Crystal & Symmetry & Case & Functional & Remark & Result & experiment \\
\hline
ordered MoSe$_{0.5}$S$_{1.5}$ & - & sheet & GGA-PBEsol & - & hole effective mass (harmonic mean over directions) 0.607 mₑ & - \\
tetragonal Ca$_{2}$CdSnCl$_{8}$ & P4mm & - & PET-MAD-S 1.6+D3(BJ) (machine-learned potential) & - & lowest optical phonon frequency at Γ (imaginary shown as negative) -101.9 cm⁻¹ & - \\
orthorhombic PbSiGe$_{2}$ & Pmm2 & - & GGA-PBEsol & without LO-TO splitting & ω$_{max}$(Γ) 339 cm⁻¹ & - \\
η-Mo$_{4}$Ni$_{2}$C & - & - & GGA-PBE & - & net spin moment 0.00 μB per atom & - \\
hexagonal Ta$_{2}$CrCN$_{2}$ & P$\bar{6}$m2 & - & GGA-PBEsol & - & ΔH$_{f}$ -0.70 eV per atom & - \\
orthorhombic WMo$_{2}$Si$_{6}$ & C222 & -1.5% isotropic strain within the (010) plane & SevenNet-0 (machine-learned potential) & - & cell volume per atom 13.5 Å^3/atom & - \\
HfVSe4 & - & sheet & GGA-PBEsol & - & ⟨d$_{NN}$⟩ 2.540 Å; thickness t measured between outermost atomic centres 3.227 Å; cell length a 3.513 Å; unit-cell edge length b 6.104 Å; ⟨d$_{NN}$⟩ (Se site, 3-fold coordination) 2.574 Å & - \\
InBN2 & I-42d & - & PET-OMAD-S (machine-learned potential) & - & lowest optical phonon frequency at Γ (imaginary shown as negative) 155.7 cm⁻¹ & - \\
orthorhombic ordered PbGe$_{0.5}$Si$_{2.5}$ & Cmm2 & +1.6% uniaxial deformation along [001] & LDA & doubtful & electronic density of states near the Fermi level (within about 0.2 eV) 0.098 states/eV per atom & - \\
simple cubic antimony & - & at p = 0.5 GPa & GGA-PBE & - & cell length a 3.098 Å; D$_{calc}$ 6.800 g/cc; ⟨d$_{NN}$⟩ 3.098 Å; smallest first-neighbour distance of antimony 3.098 Å; longest Sb–X distance (X = first-shell neighbor) 3.098 Å; relative volume change -0.864 % & Sb (Pm-3m) at ambient pressure: a = 3.16 Å (diffraction); Sb (hexagonal, R-3m) at ambient pressure: density 6.69 g/cm³ (293 K) \\
2H-tungsten diselenide & - & +0.8% uniaxial deformation along [1$\bar{1}$00] & PBE+D3(BJ) & - & cell length a 3.296 Å; lattice parameter c 12.76 Å; D$_{calc}$ 9.502 g/cc; ⟨d$_{NN}$⟩ 2.534 Å; smallest first-neighbour distance of tungsten 2.534 Å; longest W–X distance (X = first-shell neighbor) 2.540 Å & unstrained WSe2 (P63/mmc): a = 3.286 Å (synchrotron powder XRD), density 9.2 g/cm³ \\
trigonal barium manganese niobate (Ba$_{3}$MnNb$_{2}$O$_{9}$) & P$\bar{3}$m1 & - & PBE+U & - & computed k-mesh bandgap (can be wider than the actual bandgap, values under 0.1 eV given as 0) 1.71 eV & - \\
hexagonal V$_{4}$C$_{3}$Si & P6$_{3}$/mmc & - & PET-MAD-S 1.6 (machine-learned potential) & - & ΔH$_{f}$ -0.61 eV per atom & - \\
tetragonal Nd$_{2}$Fe$_{3}$MnSi$_{4}$ & P$\bar{4}$m2 & - & GGA-PBE & 4f levels left out & computed k-mesh bandgap (can be wider than the actual bandgap, values under 0.1 eV given as 0) 0.00 eV & - \\
tetragonal LiCuPbN$_{2}$ & P$\bar{4}$m2 & - & GGA-PBE & - & lowest optical phonon frequency at Γ (imaginary shown as negative) 38.98 cm⁻¹ & - \\
tetragonal Ca$_{2}$AuInO$_{4}$ & P4/mmm & at the lattice parameters of Ca$_{2}$AuGaO$_{4}$ & LDA & - & electronic density of states near the Fermi level (within about 0.2 eV) 0.159 states/eV per atom & - \\